r2SCAN meta-GGA predicts that an isolated sheet of GeSnS2Se2 (+2.4% uniaxial strain along the shortest lattice vector, other dimensions fixed) has a calculated band gap of 0.8 eV.
GW (G0W0 from PBE) predicts that MgZnO2 [P3m1] (+2.4% biaxial strain in the (0001) plane) has a calculated band gap of 3.3 eV. In the lab, Mg0.5Zn0.5O (alloy) shows a band gap of 4.5 eV (film, metastable solid solution).
PBEsol0 gives Mg3ZnSSe3 [R3m] a calculated band gap of 3.7 eV.
LDA (VWN) gives wurtzite BP [P63mc] (+3% axial strain along [11-20] at fixed cross-section) a calculated band gap of 0.6 eV. Experimentally, unstrained BP (F-43m) has a band gap of 2.1 eV.
r2SCAN+rVV10 predicts that WNbP2Br2 [P-6m2] (biaxially strained by -0.8% in the (0001) plane) has a calculated band gap of 0.0 eV.
DFT (PBEsol) predicts that Pb3SeTe2 [P-3m1] has a calculated band gap of 0.5 eV.
HSE06 hybrid DFT gives In3GaSe3S [P3m1] (biaxially strained by +1% in the (0001) plane) a calculated band gap of 1.0 eV.
r2SCAN+rVV10 predicts that wurtzite InSb [P63mc] (+0.8% uniaxial deformation along [1-100]) has a calculated band gap of 0.0 eV. Experimentally, unstrained InSb (F-43m) has a band gap of 0.16 eV.
DFT (PBEsol) predicts that InGaS3 [C2/m] (+1% biaxial strain in (001), no Poisson relaxation) has a calculated band gap of 0.6 eV. Experiment gives unstrained InGaS3 (P61) a band gap of 2.73 eV (imaging spectroscopic ellipsometry).
DFT (PBE) gives HfPdS4 [P2/m] a calculated band gap of 0.2 eV.
GW (G0W0 from PBEsol) gives AlCl3 [C2/m] (biaxially strained by +1.5% in the (001) plane) a calculated band gap of 7.7 eV.
DFT (PBEsol) gives Mg2LaTaN4 [I-4m2] a calculated band gap of 0.3 eV.
GW (G0W0 from PBEsol) predicts that zincblende MgSe has a calculated band gap of 4.1 eV. In the lab, MgSe (F-43m) shows a band gap of 4.05 eV (zinc blende, 300 K).
DFT (PBEsol) gives Cu8O3S [P-42m] (-2% uniaxial deformation along [110]) a calculated band gap of 0.7 eV.
r2SCAN+rVV10 predicts that InBNAs [P3m1] (at 0.5 GPa) has a calculated band gap of 0.0 eV.
DFT-LDA predicts that WMoO6 [Pmm2] (biaxially strained by -3% in the (001) plane) (remark: doubtful: the gap is so narrow that the bands may be crossed or inverted) has a calculated band gap of 0.0 eV.
DFT-LDA predicts that SrTaNb2O6 [Amm2] (-1% biaxial strain in the (100) plane) has a calculated band gap of 0.0 eV.
DFT-LDA gives W3NbS7Se [P3m1] a calculated band gap of 0.0 eV.
HSE03 predicts that InGa3PAs3 [Pmm2] (+3% uniaxial deformation along [010]) has a calculated band gap of 0.6 eV.
r2SCAN meta-GGA gives ZrC [P63mc] (on the lattice of SnC) (remark: doubtful) a calculated band gap of 0.8 eV.
HSE06@PBE gives Pb2AlTaO6 [P4/mmm] a calculated band gap of 2.9 eV.
rVV10 predicts that ZrVSi2 [Cmmm] has a calculated band gap of 0.0 eV.
WC predicts that Sn6C5Ge [P3m1] has a calculated band gap of 0.0 eV.
DFT (PBE) gives MgB2Ge2 [Pnnm] a calculated band gap of 0.0 eV.
HSE06@PBE predicts that GaAl2As3 [P3m1] (+0.8% uniaxial deformation along [1-100]) has a calculated band gap of 1.8 eV.
DFT-LDA predicts that MoP [P63/mmc] (+1.5% biaxial strain in the (10-10) plane) has a calculated band gap of 0.0 eV. In experiments on unstrained MoP (P-6m2), the band gap is 0 eV (a metal, no gap).
optB88-vdW predicts that Zr2HfSiO8 [Cmmm] (cell parameters taken from Zr2TiSiO8) has a calculated band gap of 2.5 eV.
DFT-LDA predicts that CoNi3Ge8 [P4/mmm] (on the lattice of CoNi3Si8) has a calculated band gap of 0.0 eV.
HSE06 hybrid DFT predicts that TiO2(B) [C2/m] (at 4 GPa) has a calculated band gap of 4.4 eV. Measurements on TiO2 (TiO2 (B), C2/m) find a band gap of 3.0 eV (n-type).
GW (G0W0 from PBE) predicts that ScAlN2 [P4/mmm] has a calculated band gap of 1.7 eV.
GLLB-SC predicts that VAsO5 [P-1] (biaxially strained by +3% in the (001) plane) has a calculated band gap of 2.7 eV.
r2SCAN meta-GGA predicts that ScAl2N3 [P-3m1] has a calculated band gap of 2.4 eV.